Computed values

| Formula | Space group | System | Method | Result | expt. |
|---|---|---|---|---|---|
| Ag | Fm-3m | - | DFT (r2SCAN) | volume 17.3 Å³ per atom | volume = 17.05 Å³/atom (293 K, diffraction) |
| tetragonal GaHf₂Sb₃ | P4̄m2 | (1 0 1) surface plane, top layer a half layer of Sb, then Sb and Ga and, on the other side, top layer a half layer of Sb, then Sb and 2 Hf | DFT (r2SCAN) | mean surface energy 1.13 J/m²; mean tensile surface stress averaged over directions 1.2 N/m | - |
| rhombohedral Pb₂O₃ | R3̄ | vacancy on the oxygen sublattice (V_O) | hybrid DFT (HSE06) | transition level above valence band (+2/0) 1.02 eV; transition level below conduction band (+2/0) 1.26 eV; transition level above valence band (0/-2) 1.86 eV; transition level below conduction band (0/-2) 0.42 eV | - |
| NiAs-type MgTe | - | antimony substitutional on tellurium (Sb_Te), at the allowed chemical potentials that minimize its formation energy | r2SCAN+rVV10 with HSE06 band edges | formation energy with Fermi level at valence band top (charge +3) 0.85 eV; formation energy with Fermi level at valence band top (charge +2) 0.77 eV; formation energy with Fermi level at valence band top (charge +1) 0.84 eV; formation energy with Fermi level at valence band top (charge 0) 0.95 eV; formation energy with Fermi level at valence band top (charge -1) 1.50 eV | - |
| monoclinic CsMgCl₃·6H₂O | C2/c | (0 0 1) surface plane, top layer a half layer of CsCl₂, then H, pattern: 2 of 2 that end so | DFT (r2SCAN) | mean surface energy 0.21 J/m²; filled surface states above valence top 0.78 eV; mean tensile surface stress averaged over directions 0.3 N/m | - |
| monoclinic NbO₂ | P2₁/c | - | DFT (r2SCAN) | theoretical least direct gap 0.81 eV | - |
| 1T-TaS₂ | - | - | r2SCAN+rVV10 | theoretical band gap with spin-orbit coupling 0.00 eV | - |
| orthorhombic Cd₂HgSe₂S | Cmc2₁ | lanthanum substitutional on mercury (La_Hg) | r2SCAN+rVV10 with HSE06 band edges | transition level above valence band (+1/0) 1.19 eV; transition level below conduction band (+1/0) 0.01 eV | - |